Crystal & Space group & Case & observed & Theory & Remark & Result \\
\hline
cubic Br3ClNa4 & Pm-3m, #221 & under 1 GPa pressure & - & rev-vdW-DF2 & - & m_h* (harmonic average over directions) 0.986 m₀ \\
trigonal Ba3MgNb2O9 & P-3m1, #164 & uniaxial strain ∥ [0001]: -1.2% & - & DFT-LDA & - & m_h* (harmonic average over directions) 1.200 m₀ \\
GdScO3 & P3m1 & - & - & GGA-PBEsol & - & m_h* (harmonic average over directions) 0.983 m₀; highest spin magnetic moment among all atomic sites 6.766 Bohr magnetons \\
rhombohedral AuCl6CuRe & R3, #146 & - & - & PW91 & doubtful: the gap is so narrow that the bands may be inverted & m_h* (harmonic average over directions) 1.833 m₀ \\
tetragonal GeO8SiSn2 & I-4, #82 & - & - & GGA-PBEsol & doubtful & m_h* (harmonic average over directions) 6.570 m₀ \\
inverse spinel Mg2O4Sn & Imma, #74 & - & - & DFT-LDA & doubtful & m_h* (harmonic average over directions) 2.462 m₀ \\
BaPbSn2O6 & I4mm & - & - & PBE+U & doubtful & m_h* (harmonic average over directions) 1.220 m₀ \\
AsB3O6 & C2 & +3% uniaxial strain along [001], other dimensions held & - & DFT-LDA & - & m_h* (harmonic average over directions) 2.970 m₀; strain energy per atom 5.267 meV/atom; uniaxial normal stress (compression negative) 5.749 GPa \\
wurtzite GaP & - & - & GaP (F-43m): shear modulus 55.3 GPa (isotropic average of measured elastic constants), Young's modulus 142 GPa; GaP (sphalerite, F-43m): hole mass 0.67 m_e & WC & - & m_h* (harmonic average over directions) 0.242 m₀; Hill shear modulus 49.62 GPa; modulus of elasticity (Hill average) 125.1 GPa; second-order elastic constant C11 159.5 GPa; second-order elastic constant C12 57.80 GPa \\
TiSiC2 & R3m & - & - & GGA-PBEsol & doubtful & m_h* (harmonic average over directions) 1.396 m₀ \\
monoclinic Al2B2GaN5 & Cm, #8 & uniaxial strain ∥ [001]: +2% & - & DFT-LDA & doubtful & m_h* (harmonic average over directions) 0.798 m₀ \\
monoclinic CsRb3Se6 & Cm, #8 & biaxially strained by -4.5% in the (001) plane & - & revPBE & - & m_h* (harmonic average over directions) 1.462 m₀ \\
orthorhombic Be3CaO4 & Amm2, #38 & - & - & PBE+U & doubtful & m_h* (harmonic average over directions) 2.397 m₀ \\
ZrSn2S3Se3 & Cm & - & - & GLLB-SC & - & m_h* (harmonic average over directions) 0.459 m₀ \\
monoclinic Al2AsGa2P3 & Pm, #6 & uniaxial strain ∥ [100]: +1.2% & - & GGA-PBEsol & - & m_h* (harmonic average over directions) 0.223 m₀; strain energy per atom 1.111 meV/atom; uniaxial normal stress (compression negative) 1.488 GPa \\
rhombohedral HNaO & R3m, #160 & - & - & mBJ & doubtful & m_h* (harmonic average over directions) 2.634 m₀ \\
tetragonal HfO8Zr3 & P-4m2, #115 & biaxially strained by -1.5% in the (001) plane & - & AM05 & - & m_h* (harmonic average over directions) 1.191 m₀ \\
Ba2TiSnO6 & P4/mmm & +1.2% uniaxial strain along [001] & - & r²SCAN & doubtful & m_h* (harmonic average over directions) 1.167 m₀ \\
tetragonal Br6CaRb2Sn & P4/mmm, #123 & - & - & GGA-PBE & - & m_h* (harmonic average over directions) 0.148 m₀ \\
monoclinic Cl8Ge3 & P21/c, #14 & - & - & rev-vdW-DF2 & - & m_h* (harmonic average over directions) 1.488 m₀ \\
Rb2KAlF6 & Fm-3m & - & - & GGA-PBEsol & doubtful & m_h* (harmonic average over directions) 6.301 m₀ \\
tetragonal GeO4Si & P-421m, #113 & - & - & DFT-LDA & - & m_h* (harmonic average over directions) 1.310 m₀ \\
YGaO3 & R3c & - & - & PBE+U & - & m_h* (harmonic average over directions) 2.829 m₀ \\
rock-salt LiCl & Fm-3m & at 12 GPa & - & PW91 & - & m_h* (harmonic average over directions) 1.083 m₀ \\
trigonal BeCd3S2Se2 & P3m1, #156 & - & - & revPBE & - & m_h* (harmonic average over directions) 0.381 m₀ \\
Bi2GeTe4 & - & two-dimensional structure, ε_xx = +2%, other strain components zero, x ∥ shortest lattice vector & - & PW91 & - & m_h* (harmonic average over directions) 0.611 m₀ \\
GaAlPAs & R3m & - & - & PBEsol+D3 & - & m_h* (harmonic average over directions) 0.228 m₀ \\
InGa4AlAs6 & R3 & - & - & r²SCAN+D4 & - & m_h* (harmonic average over directions) 0.164 m₀ \\
tetragonal Ge2NaO6Y & P4/mmm, #123 & under 8 GPa pressure & - & GGA-PBEsol & doubtful & m_h* (harmonic average over directions) 1.953 m₀ \\
monoclinic Al3InN4 & Cm, #8 & - & - & PBE+D3(BJ) & doubtful & m_h* (harmonic average over directions) 0.823 m₀ \\
rhombohedral HfO6Pb2Ti & R3m, #160 & biaxially strained by +0.5% in the (11-20) plane & - & GGA-PBEsol & doubtful & m_h* (harmonic average over directions) 0.601 m₀ \\
Zn3P2O8 & C2/c & +1.6% uniaxial strain along [010] & - & GGA-PBE & doubtful & m_h* (harmonic average over directions) 3.400 m₀ \\